Computed values

BiRuF$_6$ (R$\bar{3}$, no. 148) was studied in r²SCAN, where its net moment equals 0.00 μB/atom.
NiBi$_2$ (Pbcm, no. 57) was studied in PBEsol, where its net moment equals 0.00 μB/atom.
Within PBE, EuMoCN (R3m, no. 160) is found to have a volume of 12.6 Å³/atom.
Within r²SCAN, ZrMnIr$_2$ (Pmmm, no. 47) is found to have an energy of formation of -0.72 eV/atom.
Within r²SCAN, Li$_2$SnS$_3$ (C2/c, no. 15) is found to have a net moment of 0.00 μB/atom.
Within r²SCAN, KMnF$_4$ (C2/c, no. 15) (element: K) is found to have an energy above rivals once emptied of K of 58 meV per atom.
Hf$_2$VCo (Fm$\bar{3}$m, no. 225) was studied in r²SCAN, where its net moment equals 1.01 μB/atom.
Within r²SCAN, MnMoO$_4$ (F$\bar{4}$3m, no. 216) is found to have a volume of 27.0 Å³/atom. Experiment gives MnMoO4 (C2/m) a volume of 14.23 Å³/atom (diffraction).
RbCaRu$_4$SiP$_3$ (I4/mmm, no. 139) was studied in the learned potential PET-MAD, at its own relaxed structure and not DFT's, where its volume, as a learned potential alone relaxes it equals 19.07 Å³ per atom, its formation energy, as a learned potential alone relaxes it equals -0.840 eV per atom and its energy above rivals, as a learned potential alone relaxes it equals -3 meV per atom.
Within r²SCAN, FeOCl·2H$_2$O (P1, no. 1) is found to have a computed least direct gap of 1.97 eV.
Within r2SCAN+U, FeF3 (R32) is found to have a density of 3.23 g/cm³. In experiments on FeF3 (hexagonal), the density is 3.52 g/cm³.
Within r²SCAN, Ba$_2$TaMoO$_6$ (P6$_3$/mmc, no. 194) (spin-restricted) is found to have an energy of formation of -2.90 eV/atom.
Lu$_2$Co$_7$Pd$_5$ (I4/mmm, no. 139) was studied in r²SCAN, where its density equals 11.00 g/cm³, its cohesive energy equals 4.87 eV/atom and its states at Fermi level equals 0.574 per eV per atom.
tetragonal URh2Sn (No. 139) was studied in r²SCAN, where its largest atomic moment equals 2.06 μB, its magnetisation equals 0.41 T, its size of the spin polarisation at Fermi level equals 43 % and its lead of parallel spins over the best other order equals 22 meV per magnetic atom.
Rh$_3$TiTe$_6$ (P$\bar{3}$1c, no. 163) (spin-restricted) was studied in r²SCAN, where its volume equals 23.5 Å³/atom.
Within r²SCAN, Ra$_2$BaUO$_6$ (P1, no. 1) is found to have a computed least direct gap of 2.55 eV.